First-principles data

When zincblende ZnS is calculated with BLYP, the TO phonon at Γ is 241 cm⁻¹. In experiments on it, the zone-centre TO phonon is 274 cm⁻¹ (cubic, 300 K).

We ran r²SCAN on ZnTe [F-43m] and found that its cohesive energy is 2.43 eV per atom. When ZnTe (F-43m) is measured, the cohesive energy is 2.4 eV per atom.

When K2 Te1 [Fm-3m, no. 225] (r2SCAN+rVV10 optimized structure) is calculated with PBEsol-1/2, the theoretical least direct gap is 3.90 eV.

When Ba(N3)2 [P21/m] is calculated with B3LYP, the static permittivity is 7.6. In experiments on it, the static permittivity is 7.7.

We ran r²SCAN on fluorite-type AuGa2 and found that its energy of formation is -0.23 eV/atom.

When chalcopyrite CuFeS2 is calculated with rVV10, the lattice constant a is 5.289 Å and the lattice constant c is 10.408 Å. As measured, it has a = 5.28, c = 10.42 Å (chalcopyrite).

We ran B3LYP on rutile GeO2 [P42/mnm] and found that its bulk modulus is 229 GPa. In experiments on it, the bulk modulus is 258.85 GPa (rutile, 293 K, adiabatic, Hill average of single-crystal constants, ultrasonic pulse).

When Fe2Mo3O8 [P63mc] is calculated with PBE0, the spin moment of Fe is 3.46 μB and the spin moment of Mo is 0.01 μB. Measurements on it find an ordered moment of 4.61 μB (hexagonal polar, for Fe, 1.7 K, neutron powder diffraction).